ZnMgSSe in Pm, +0.8% biaxial strain in the (001) plane by DFT-LDA -> V/N 21.9 Å³/atom
C22H32Se4 in P-1, on the lattice of C22H32S4 by r²SCAN+D3(BJ)-ATM -> hole effective mass mh* harmonically averaged over directions 1.404 m_e
AlZnCo2Rh2Ti2 in P-4m2 by r2SCAN meta-GGA -> DOS within ~0.4 eV of EF 0.586 states/eV per atom
Al5Sb3Te3 in Pmm2, +1.5% biaxial strain in the (001) plane, other dimensions held by r2SCAN meta-GGA -> strain-induced change in total energy 3.974 meV/atom, average in-plane stress (tensile positive) 1.322 GPa
RhFeLa2O6 in R-3 by SevenNet-l3i5 (machine-learned potential) -> elastic constant C44 57.77 GPa, VRH Poisson's ratio 0.331, longitudinal wave velocity of the polycrystalline aggregate 5.648 km/s, aggregate shear-wave velocity VS 2.838 km/s, Debye temperature derived from elastic moduli 408.0 K
SnCuHf in Pnma by DFT (PBEsol) -> V/N 17.8 Å³/atom
LiNa2SbSe4 in I-4 by WC -> hole effective mass mh* harmonically averaged over directions 0.945 m_e
NbTi2O6 in P312 by r2SCAN meta-GGA (remark: doubtful: the cells may be in different spin or electronic states, so their differences needn't come from the stated change) -> V/N 10.7 Å³/atom
Mg7CuO8 in R-3m by MACE-MPA-0 (machine-learned potential) -> V/N 9.7 Å³/atom
Ti6C in P-31m by MS0 -> V/N 15.9 Å³/atom
rutile SnO2 in P42/mnm, -1.5% biaxial strain in the (100) plane by DFT-LDA -> V/N 12.1 Å³/atom; vs experiment: unstrained SnO2 (P42/mnm): volume 11.92 Å³/atom (diffraction)
HfP2O6F2 in P-3m1 by SevenNet-l3i5+D3(BJ) (machine-learned potential) -> V/N 14.1 Å³/atom
NbLaSr2O6 in C2/m by DFT (PBEsol) -> calculated energy band gap 3.17 eV
Ni6BBi2 in Fm-3m, +1% uniaxial strain along [110] by r2SCAN meta-GGA -> V/N 13.0 Å³/atom
Pd6Mg2B in Fm-3m by MACE-MPA-0 (machine-learned potential) -> V/N 15.0 Å³/atom
L10 MnPt, +1.5% uniaxial strain along [100] by r2SCAN meta-GGA (remark: doubtful: the run may have ended in a false, metastable or unconverged electronic or spin state) -> DOS within ~0.4 eV of EF 0.352 states/eV per atom, max. atomic spin moment ms 3.915 Bohr magnetons; vs experiment: unstrained MnPt (P4/mmm): ordered moment 4.3 μB (powder, for Mn, 295 K, neutron diffraction)
NbBaO3 in P6_3/mmc by r2SCAN meta-GGA -> calculated density 6.521 g/cc, mean nearest-neighbor separation 2.204 Å, unit-cell parameter a 5.905 Å, cell length c 14.08 Å, average distance from the Nb site to its 6 nearest neighbors 2.055 Å
C16H48Ge4Tl2P2 in P-1 by rVV10 (remark: doubtful: the cell isn't fully relaxed) -> formation enthalpy -0.13 eV per atom
AgAlTe2 in Amm2 by MACE-MPA-0 (machine-learned potential) (remark: without LO-TO splitting) -> highest optical phonon frequency at Γ 304 cm-1
TiSn2SSe5 in P3m1 by evGW0@r²SCAN -> calculated lowest direct bandgap 1.596 eV
BiCoHf3 in P2_1/m by r2SCAN meta-GGA -> formation enthalpy -0.24 eV per atom
Pd3Pt5 in R-3m by r2SCAN meta-GGA -> DOS within ~0.2 eV of EF 1.889 states/eV per atom
In4BNP4 in R3m by r2SCAN meta-GGA -> V/N 20.7 Å³/atom
Ga5AsSe4 in Immm by AM05 -> DOS within ~0.2 eV of EF 0.294 states/eV per atom
Mn3TaHf2 in R-3m by optPBE-vdW -> DOS within ~0.2 eV of EF 0.900 states/eV per atom, spin polarization near the Fermi level 32.91 %, max. atomic spin moment ms 0.982 Bohr magnetons
Mo8V in I4/mmm by DFT-LDA (remark: without LO-TO splitting) -> highest optical phonon frequency at Γ 285 cm-1
Mg3Y4Sn in R-3m by r²SCAN-L -> DOS within ~0.2 eV of EF 0.731 states/eV per atom
Al4CuRh2 in R-3m by MACE-MPA-0 (machine-learned potential) -> VRH shear modulus G 49.70 GPa, Young's modulus (Voigt–Reuss–Hill average) 133.8 GPa, elastic constant C11 250.0 GPa, elastic constant C12 113.3 GPa, elastic constant C13 91.13 GPa, elastic constant C33 221.6 GPa
TiZrGeSi3 in C2, +2.4% uniaxial strain along [001] by r2SCAN meta-GGA -> DOS within ~0.2 eV of EF 0.346 states/eV per atom, strain-induced change in total energy 7.656 meV/atom, tension-positive uniaxial stress 6.463 GPa
C10H4Br2N4S4 in P21/c by rVV10 -> hole effective mass mh* harmonically averaged over directions 1.170 m_e
Zn3Nb4 in P6/mmm by r²SCAN+rVV10 -> calculated energy band gap 0.00 eV
wolframite-type GaTaO4 in P2/c by LAK -> calculated lowest direct bandgap 4.410 eV